{"formula": "AgGaS2 (silver gallium sulfide)", "sg": "P-4m2", "xc": "r²SCAN", "ρ [g/cm3]": 4.687, "mean nearest-neighbour distance [angstrom]": 2.360, "lattice parameter a [angstrom]": 3.736, "c-axis length [angstrom]": 6.137, "minimum nearest-neighbour distance for Ag [angstrom]": 2.545, "lab value": "AgGaS2 (chalcopyrite, I-42d): density = 4.7 g/cm³ (298 K)"}
{"formula": "LiZnVO4 (lithium zinc vanadate)", "sg": "P4122", "xc": "PBE+U", "magnetic moment [μB/atom]": 0.00}
{"formula": "N8Si3Zr3", "sg": "Pm", "xc": "MACE-MPA-0+D3(BJ) (machine-learned potential)", "bulk modulus B0 [GPa]": 127}
{"formula": "Sr3AsBi", "sg": "Pm-3m", "xc": "PBE+D3(BJ)", "isotropic shear modulus μ (Hill approximation) [GPa]": 20.92, "aggregate Young's modulus Y (VRH) [GPa]": 51.02, "C11 [GPa]": 81.95, "C12 [GPa]": 4.48, "C44 [GPa]": 13.49, "isotropic Poisson ratio (VRH)": 0.219}
{"formula": "O4SiSn", "sg": "P2", "xc": "PBEsol", "ρ [g/cm3]": 3.942, "mean nearest-neighbour distance [angstrom]": 1.720, "lattice parameter a [angstrom]": 5.754, "lattice parameter b [angstrom]": 4.988, "c-axis length [angstrom]": 9.283, "∠(a, c) of the conventional cell [°]": 91.56}
{"formula": "hexagonal GST-147", "sg": "P-3m1", "case": "(0001) biaxial strain, ε = -2.4%", "xc": "rev-vdW-DF2", "strain energy per atom [meV atom⁻¹]": 8.604, "average in-plane stress (tensile positive) [GPa]": -1.844}
{"formula": "Mn2PdNi5", "sg": "Pmmm", "xc": "PBE", "computed VBM–CBM gap [eV]": 0.00}
{"formula": "CaB6 (calcium hexaboride)", "sg": "Pm-3m", "xc": "MACE-MPA-0+D3(BJ) (machine-learned potential)", "volume [A^3/atom]": 9.8, "lab value": "volume = 10.21 Å³/atom (diffraction)"}
{"formula": "LiNbO3 (lithium niobate)", "sg": "Pnma", "xc": "LDA", "remark": "doubtful: it includes the strain energy of another functional's geometry", "total energy with respect to the Pm-3m structure [meV atom⁻¹]": -161.2}
{"formula": "Ga2LaMn", "sg": "P4/mmm", "xc": "PBEsol", "ρ [g/cm3]": 7.353, "mean nearest-neighbour distance [angstrom]": 2.772, "lattice parameter a [angstrom]": 3.284, "c-axis length [angstrom]": 6.980, "mean bond length between the Ga site and its 5 nearest neighbours [angstrom]": 2.656}
{"formula": "GePdPt3Si3", "sg": "Pm", "case": "-1% uniaxial deformation along [100]", "xc": "LDA", "volume [A^3/atom]": 14.8}
{"formula": "O6ScSn2Ta", "sg": "Fm-3m", "case": "at 20 GPa", "xc": "PBEsol", "volume [A^3/atom]": 12.0}
{"formula": "scheelite strontium tungstate", "case": "at 7.5 GPa", "xc": "HSE06@PBE", "computed Eg (direct) [eV]": 6.339}
{"formula": "GeS2 (germanium disulfide)", "sg": "P6222", "xc": "PBEsol", "directional harmonic mean hole mass ⟨1/mh*⟩⁻¹ [m_e]": 1.254}
{"formula": "GeO4Ti", "sg": "P63mc", "xc": "r2SCAN+D3(BJ)", "remark": "doubtful", "directional harmonic mean hole mass ⟨1/mh*⟩⁻¹ [m_e]": 2.595}
{"formula": "inverse perovskite LiSrH3", "sg": "Pm-3m", "xc": "PBE", "bulk modulus B0 [GPa]": 42}
{"formula": "Ti4Al2CN", "sg": "P-3m1", "case": "-1.5% uniaxial strain along [1-100]", "xc": "PET-OMAD-S (machine-learned potential)", "strain energy per atom [meV atom⁻¹]": 2.189, "uniaxial stress (+ tensile, − compressive) [GPa]": -3.571}
{"formula": "Cr2Te3 (chromium(III) telluride)", "sg": "R-3", "xc": "HSE06", "maximum spin magnetic moment on a single atom [Bohr magnetons]": 3.479, "lab value": "Cr2Te3 (P-31c): ordered moment = 2.1 μB (for Cr, neutron diffraction)"}
{"formula": "NbPdSe6Ta", "sg": "Cm", "case": "+1.5% biaxial strain parallel to (001), zero out-of-plane strain", "xc": "r2SCAN+rVV10", "mean nearest-neighbour distance [angstrom]": 2.532, "distance from tantalum to the closest atom in its first coordination shell [angstrom]": 2.612, "distance from Ta to its farthest first-shell neighbor [angstrom]": 2.731}
{"formula": "La4MgOS6", "sg": "P63mc", "case": "+2% uniaxial deformation along [0001]", "xc": "PBE0", "computed Eg (direct) [eV]": 4.645}
{"formula": "CoSe (cobalt(II) selenide)", "sg": "P63/mmc", "case": "-1.2% uniaxial deformation along [0001]", "xc": "PET-OMat-S (machine-learned potential)", "volume [A^3/atom]": 14.7, "lab value": "unstrained CoSe (P63/mmc): volume = 15.12 Å³/atom (diffraction)"}
{"formula": "Ni2In-type Cu2In", "case": "at 6 GPa", "xc": "PET-OMat-S (machine-learned potential)", "volume [A^3/atom]": 14.6}
{"formula": "AlAuCdSe4", "sg": "R3m", "xc": "MACE-MPA-0 (machine-learned potential)", "enthalpy of formation [eV atom⁻¹]": -0.35}
{"formula": "O5TiW", "sg": "Pm", "xc": "PBE", "volume [A^3/atom]": 13.3}